First-principles data

## Cl3Ga4N3, atomically thin sheet, uniaxial strain of +2% parallel to the shortest primitive vector, no Poisson relaxation
PBE+D3(BJ) results
remark: doubtful
conduction band minimum below the vacuum level: 4.30 eV

## ordered In0.5Ga0.5Te (I222), -1% [100] uniaxial strain
GGA-PBEsol results
remark: doubtful: the gap is so narrow that the bands may be crossed or inverted
calculated bandgap energy: 0.02 eV

## Hg2SeTe4Zn3 (Imm2), -1.5% isotropic strain within the (001) plane
PET-OMat-S (machine-learned potential) results
atomic volume: 30.7 A^3/atom

## geikielite (MgTiO3) (R-3)
GW (G₀W₀@PBE) results
calculated direct band gap: 5.654 eV
lab value: band gap 3.7 eV (298 K)

## C2SiTi (P3m1)
DFT-LDA results
remark: doubtful
hole conductivity effective mass (directional harmonic mean): 1.886 m_e

## AlSb (I-4m2)
DFT-LDA results
density of states N(E) averaged over approximately E_F ± 0.2 eV: 0.380 states/eV per atom
average Fermi velocity: 11.79 10⁵ m/s

## iron(II) sulfide, atomically thin sheet, in-plane uniaxial ε = -0.75%, ⊥ shortest lattice translation
SevenNet-l3i5 (machine-learned potential) results
elastic strain energy: 0.386 meV per atom
2D uniaxial stress σ (positive in tension): -0.514 N/m

## ordered RuGe0.5Si0.5 (P21)
WC results
remark: doubtful: the gap is so narrow that the bands may be crossed or inverted
calculated direct band gap: 0.278 eV
lab value: RuGe0.5Si0.5 (alloy, P213): band gap 0.2 eV (electrical transport)